Computed values

| Compound | Symmetry | Case | Theory | Cell volume per atom [Å³ per atom] | lab value |
|---|---|---|---|---|---|
| AgS₂Sc | P3m1 | - | OFR2 | 20.4 | - |
| Au₂HgS₂SnTe₂ | Fmm2 | - | r²SCAN+D3(BJ) | 28.2 | - |
| body-centered tetragonal NbO₂ | I4₁/a | -0.5% equibiaxial strain in (001) | vdW-DF3-opt1 | 11.6 | unstrained NbO2 (I41/a): volume = 11.69 Å³/atom (diffraction) |
| BeO | P4₂/mnm | -3% [100] uniaxial strain | Tersoff (force field) | 7.8 | unstrained BeO (P42/mnm): volume = 6.97 Å³/atom (diffraction) |
| Ni2AgSn6 | C2/m | +1.5% biaxial strain in the (001) plane | DFT (PBEsol) | 21.2 | - |
| CSi₈Sn | R3m | -2.4% [11-20] uniaxial strain | HSEsol | 18.8 | - |
| Ba₂IrN₆ | Fm-3m | - | DFT (PBEsol) | 14.1 | - |
| Co₃Ti₅ | P4/mmm | P = 9 GPa | r2SCAN meta-GGA | 13.4 | - |
| InNiSr | Pnma | - | vdW-DF-cx | 22.2 | - |
| Mn3NbFe2 | P4/mmm | - | DFT (PBEsol) | 11.9 | - |
| BaCa₂FO₄Sc | I4/mcm | - | r2SCAN meta-GGA | 14.5 | - |
| As₄Ba₂In₂Sr | C2/m | +1.6% equibiaxial strain in (001) | DFT (PBEsol) | 29.7 | - |